crystal, space group, case, experimental value, method, result
A15 Mo₃Os, -, -, "band gap 0 eV (A15, a metal, no gap)", DFT (PBE), calculated energy gap 0.0 eV
Eu1 Ir1 Sn2, "Cmcm, No. 63", -, -, DFT-LDA, atomic volume 22 Å^3/atom
B2 Ca1 Ru2, "Fddd, No. 70", -, -, r2SCAN meta-GGA, bulk modulus B0 162 GPa
cubic Laves phase GdAl₂, -, -, -, r2SCAN meta-GGA, rigidity modulus 68 GPa; modulus of elasticity 161 GPa
Ac2 Mn1 O6 Pt1, "Fm-3m, No. 225", -, -, r2SCAN+U, largest atomic magnetic moment 3.93 μ_B; magnetization 0.00 T; energy of the lowest non-ferromagnetic order relative to the ferromagnetic state -60.5 meV per magnetic atom
Mo1 O3, "P2₁/c, No. 14", -, "Mo1 O3 (Pnma): formation enthalpy -745.3 kJ/mol, or -1.931 eV/atom (298 K, Kubaschewski thermochemical tables)", r2SCAN+rVV10, formation energy per atom -2.1 eV/atom
Ce1 Ir6 Sb1, "Fm-3m, No. 225", -, -, r2SCAN meta-GGA, formation energy per atom -0.2 eV/atom
Ag1 Mn3 O6, "P2/m, No. 10", -, -, "the learned potential PET-OMATPES, at its own relaxed structure and not DFT's", relaxed volume (MLIP only) 12.04 Å^3/atom; MLFF formation energy at the MLFF-optimized geometry -1.746 eV/atom; MLIP E_hull (MLIP-relaxed structure) 55 meV atom⁻¹
Cu6 O8 Sc1, "Fm-3m, No. 225", -, -, r2SCAN meta-GGA, formation energy per atom -1.2 eV/atom
Br4 Tl2 Zn1, "P4₂/nnm, No. 134", -, -, DD-r2SCANH with spin-orbit coupling, calculated energy gap 3.9 eV
B2 Fe1 Rh5 Ti2, "P4/mbm, No. 127", compare: mixture, -, DFT (PBE), V_atom (PBE) 12.71 Å^3/atom; formation energy (DFT-PBE) -0.578 eV/atom; maximum atomic magnetic moment (PBE) 3.10 μ_B
Cu1 La1 P1, "I4₁md, No. 109", -, -, "the learned potential PET-MAD, at its own relaxed structure and not DFT's", relaxed volume (MLIP only) 19.95 Å^3/atom; MLFF formation energy at the MLFF-optimized geometry -1.113 eV/atom; MLIP E_hull (MLIP-relaxed structure) 97 meV atom⁻¹
Co1 Fe3 Pr1 Si4, "I4/mmm, No. 139", -, -, r2SCAN meta-GGA, formation energy per atom -0.4 eV/atom
As1 Te1 Ti1, "Immm, No. 71", -, -, r2SCAN+rVV10, magnetic moment per atom 0.0 μB per atom
Al1 Li3 P2, "Ibam, No. 72", -, -, HSE06 hybrid DFT, formation energy per atom -0.8 eV/atom
Cs1 F6 Ni1 Zn1, "Imma, No. 74", -, -, r2SCAN+U, formation energy per atom -2.5 eV/atom
Mo2HF7, I41md, -, -, a study of an altermagnet's splitting in HSE06 (with r2SCAN+U's k-mesh correction), HSE06 mean altermagnetic band splitting 0.054 eV
Bi2 O6 Zn1, "P4₂/mnm, No. 136", -, -, r2SCAN meta-GGA, atomic volume 13 Å^3/atom
Ca1 Cl6 Cs2 Sn1, "Fm-3m, No. 225", -, -, r2SCAN+rVV10, density 3.25 g/cc; energy relative to competing phases 30 meV atom⁻¹; cohesive energy 3.69 eV/atom
In2 Na5 Te6, "Cmc2₁, No. 36", -, -, r2SCAN+rVV10, magnetic moment per atom 0.0 μB per atom
C1 Fe8, "I4/mmm, No. 139", -, -, r2SCAN meta-GGA, magnetic moment per atom 2.2 μB per atom
LiTaOF4, C2, -, -, r2SCAN+rVV10, magnetic moment per atom 0.0 μB per atom
B4 Gd1 Ir4, "P4₂/n, No. 86", -, -, DFT (PBE), formation energy per atom -0.6 eV/atom
Ba1 Co1 O2, "P3₁21, No. 152", -, -, DFT (PBE), largest atomic magnetic moment 1.96 μ_B; magnetization 0.00 T; energy of the lowest non-ferromagnetic order relative to the ferromagnetic state -54 meV per magnetic atom